Compound & Symmetry & System & Method & Remark & Result & experiment \\
\hline
AuSiAs & R3m, #160 & - & DD-RSH-CAM & - & theoretical band gap Eg 1.23 eV & - \\
ScRh₂NiB & P4/mmm, #123 & - & r2SCAN+rVV10 & - & cell volume per atom 12.9 Å³ per atom & - \\
sinoite (disilicon dinitride oxide) & - & - & PET-OMAD-S (machine-learned potential) & - & cell volume per atom 12.0 Å³ per atom & volume 11.70 Å³/atom (diffraction) \\
TaNO & I41md & - & HSE06 & - & theoretical band gap Eg 2.59 eV & TaNO (phase not stated): band gap 2.4 eV (approximate) \\
BaAuAl₂Ge & I4mm, #107 & - & OFR2 & - & density of states within about 0.2 eV of the Fermi energy 0.296 states/eV per atom & - \\
LiLaS2 & P-3m1 & - & PBEsol & - & cell volume per atom 23.0 Å³ per atom & - \\
MnNiPdSe₆ & P312, #149 & - & rVV10 & not the ground state & cell volume per atom 20.4 Å³ per atom & - \\
Bi₃SbS₄Br₄ & P1, #1 & (100) in-plane biaxial strain of +2.4% & rVV10 & - & strain energy Es 4.693 meV atom⁻¹; average of the two in-plane principal stresses (tension taken as positive) 1.045 GPa & - \\
BaPd2Au4 & I4/mmm & - & HSE12 & - & density of states within about 0.2 eV of the Fermi energy 0.205 states/eV per atom & - \\
Cs₂Na₂HfTe₄ & C222, #21 & - & r²SCAN & without LO-TO splitting & highest-frequency Γ mode without LO–TO splitting 219 cm^-1 & - \\
Sc₂InAlN₄ & P2/m, #10 & - & N12 & - & ΔHf -0.93 eV/atom & - \\
Zn₂WMoN₄ & P-6m2, #187 & - & MACE-MPA-0 (machine-learned potential) & without LO-TO splitting & highest-frequency Γ mode without LO–TO splitting 576 cm^-1 & - \\
CsZnP & P-6m2, #187 & - & PBEsol & - & bulk modulus 39 GPa & - \\
Pd₂GeSb & Pmc2₁, #26 & - & HISS+SOC & - & theoretical band gap Eg 0.00 eV & - \\
AgZn₅ & P-62m, #189 & - & MACE-MPA-0 (machine-learned potential) & - & ΔHf -0.02 eV/atom & - \\
cubic perovskite MgTlF₃ & - & - & PBEsol & - & wavenumber of the lowest-lying optical phonon at the Brillouin zone centre (negative if imaginary) 92.15 cm^-1; average ε∞ 3.271; directionally averaged long-wavelength refractive index 1.809; refractive index difference ne − no 0.000 & - \\